DFT results

crystal & symmetry & case & lab value & method & V/N [Å³ per atom] \\
\hline
tetragonal NbRu5Al4 & P4/mmm & at 6 gigapascals & - & r2SCAN meta-GGA & 14 \\
rhombohedral Sc2Ti2Ir3 & R-3m & - & - & GGA-PBEsol & 17 \\
MgNbO3 & Cmcm & - & - & GGA-PBEsol & 15 \\
Rh2CoNiAl4 & P4/mmm & - & - & r2SCAN meta-GGA & 12 \\
rhombohedral Zr5Si4 & R-3m & +1.5% isotropic strain within the (0001) plane & - & r2SCAN meta-GGA & 20 \\
monoclinic carbon diselenide (CSe2) & C2/c & - & - & optPBE-vdW & 32 \\
Ti3Co3RuAl & C2221 & - & - & GGA-PBEsol & 13 \\
monoclinic Ba2Sr4N3H3 & C2/m & +1% isotropic strain within the (010) plane & - & r2SCAN+rVV10 & 21 \\
BeGePSb & Cc & - & - & PET-MAD-S 1.6 (machine-learned potential) & 21 \\
Cs4CdIn2Cl12 & R-3m & - & - & GGA-PBEsol & 29 \\
cubic TiV15 & Pm-3m & - & - & PET-OMat-S (machine-learned potential) & 14 \\
orthorhombic lithium oxide (Li2O) & Pnma & +1.5% isotropic strain within the (100) plane & unstrained Li2O (Fm-3m): volume = 8.23 Å³/atom (diffraction) & rigid-ion Morse (force field) & 8 \\
tetragonal Ba3HfGeO7 & I4mm & - & - & GGA-PBEsol & 15 \\
rhombohedral InGa3Al2N6 & R3 & -2% isotropic strain within the (11-20) plane & - & r2SCAN meta-GGA & 11 \\
tetragonal Ti5Nb4Al & P4/mmm & - & - & GGA-PBEsol & 17 \\
NaZnSeH & R-3m & - & - & r2SCAN meta-GGA & 18 \\
triclinic C10H6Br2AgI4N2 & P-1 & at 1 gigapascals & - & r2SCAN+D3(BJ)-ATM & 17 \\
trigonal InAl5AsSb5 & P3m1 & - & - & GGA-PBEsol & 29 \\
C10H10F6IN2P & C2/m & - & volume = 12.15 Å³/atom (100 K, diffraction) & r2SCAN+D4 & 12 \\
orthorhombic HfTi3O8 & Immm & +1.6% uniaxial strain parallel to [100] & - & GGA-PBEsol & 11 \\
rhombohedral zirconium diiodide (ZrI2) & R-3 & - & ZrI2 (P21/m): volume = 31.61 Å³/atom (diffraction) & r2SCAN+D3(BJ) & 34 \\
trigonal Hf3Se2Te4 & P-3m1 & - & - & DFT-LDA & 26 \\
trigonal Zr3Pt2NiGe3 & P3m1 & +0.5% isotropic strain within the (11-20) plane & - & r2SCAN meta-GGA & 19 \\
cubic Ni8N & Fm-3m & +0.5% uniaxial strain parallel to [001] & - & GGA-PBEsol & 10 \\